First-principles data

Compound & Space group & Method & Shear modulus [GPa] & E [GPa] & experiment \\
\hline
RbEr(SeO$_3$)Cl$_2$ & P2$_1$/c & r2SCAN & 14 & 37 & - \\
lanthanum aluminum telluride (La$_2$AlTe) & Cmcm & r2SCAN & 29 & 74 & - \\
Tm4Ge3Si & Pmm2 & r2SCAN & 65 & 159 & - \\
Ca$_3$Nb$_4$O$_{12}$F$_2$ & R$\bar{3}$m & r2SCAN & 90 & 221 & - \\
calcium lanthanum silver fluoride (Ca$_2$LaAgF$_8$) & I4/mmm & r2SCAN & 32 & 85 & - \\
calcium iridium gallium silicide (CaIr$_2$GaSi) & P4/nmm & r2SCAN & 59 & 156 & - \\
AlB2-type TaB2 & P6/mmm & r2SCAN & 210 & 516 & shear modulus = 228 GPa (powder), Young's modulus = 478 GPa (ceramic, 298 K, extrapolated to zero porosity) \\
In$_{24}$IrAs$_7$Se$_{24}$ & Cm & r²SCAN+rVV10 & 16 & 42 & - \\
strontium nickel germanide (SrNiGe$_2$) & Cmcm & r2SCAN & 44 & 110 & - \\
intermetallic La$_6$Ir$_3$Sn & P2$_1$/m & r²SCAN+rVV10 & 18 & 50 & - \\
hafnium silver germanide (Hf$_{15}$AgGe$_{16}$) & Cm & r2SCAN & 58 & 151 & - \\
intermetallic Sc$_4$Mg$_3$Cu & P4/mmm & PBEsol & 29 & 75 & - \\
Zr$_4$GeC$_2$ & Cmcm & r²SCAN+rVV10 & 102 & 255 & - \\
chalcopyrite copper indium disulfide & I$\bar{4}$2d & r2SCAN & 27 & 73 & - \\
intermetallic Mg$_2$Cd$_3$In$_6$ & P$\bar{1}$ & r2SCAN & 5 & 13 & - \\
intermetallic La$_4$CoIn & F$\bar{4}$3m & LDA & 15 & 41 & - \\